First-principles data

When Heusler TiCo2Al in Fm-3m (+3% uniaxial strain along [001], other dimensions held) is calculated with WC, the calculated energy gap is 0.00 eV.
When the Pd-In-Sn compound Pd3In2Sn3 in R-3m (at 10 GPa) is calculated with DFT (PBEsol), the calculated energy gap is 0.00 eV.
We ran DFT (PBEsol) on the Hf-Mo compound HfMo8 in I4/mmm and found that its calculated energy gap is 0.00 eV.
When Sn2CdO3 (tin cadmium oxide) in Pmn21 is calculated with HSE06+D3(BJ), the calculated energy gap is 1.38 eV.
When Zr4ZnCdN in P-1 is calculated with HSE06 hybrid DFT, the calculated energy gap is 0.00 eV.
When Cs2PdHgBr6 (cesium palladium mercury bromide) in I4/mmm (-3% uniaxial strain along [100]) is calculated with HSE06 hybrid DFT, the calculated energy gap is 2.50 eV.
When NaCl-type HgSe (at 1.5 GPa) is calculated with HSE06 hybrid DFT, the calculated energy gap is 0.00 eV. Experiment gives HgSe (F-43m) at ambient pressure a band gap of 0.0 eV (zero-gap material).
When beta-HgS in F-43m (-3.6% uniaxial strain along [111], other dimensions held) is calculated with HSE06 hybrid DFT, the calculated energy gap is 0.44 eV. When HgS (F-43m) is measured, the optical gap is 0.54 eV (film, absorption edge from transmission and reflection).
We ran HSE06 hybrid DFT on Li2O8IBr in I-4m2 and found that its calculated energy gap is 4.59 eV.
When Mo3VS8 in P-6m2 (+0.75% biaxial strain in the (0001) plane) is calculated with rev-vdW-DF2, the calculated energy gap is 0.00 eV.
We ran DFT (PBEsol) on Cs2KGaF6 (cesium potassium gallium fluoride) in Fm-3m (+2% uniaxial strain along [001]) and found that its calculated energy gap is 6.24 eV.
When LaAgO2 (lanthanum silver oxide) in P63/mmc is calculated with HSE06 hybrid DFT, the calculated energy gap is 4.22 eV.
When C18H10Cl2 in P-1 (at 2 GPa) is calculated with DD-PBE0, the calculated energy gap is 2.19 eV.
We ran DD-RSH-CAM on C4H6Cl10Si4 in P-1 (at 2 GPa) and found that its calculated energy gap is 8.15 eV.
When C10H6Te2 in P-1 (-3.6% biaxial strain in the (001) plane) is calculated with HSE06+D3, the calculated energy gap is 2.59 eV.
We ran HSE06 hybrid DFT on Hg4SSe2Te in P-4m2 (on the lattice of Cd4SSe2Te) (remark: doubtful: the k-mesh, or the interpolation on it, may be too coarse) and found that its calculated energy gap is 0.16 eV.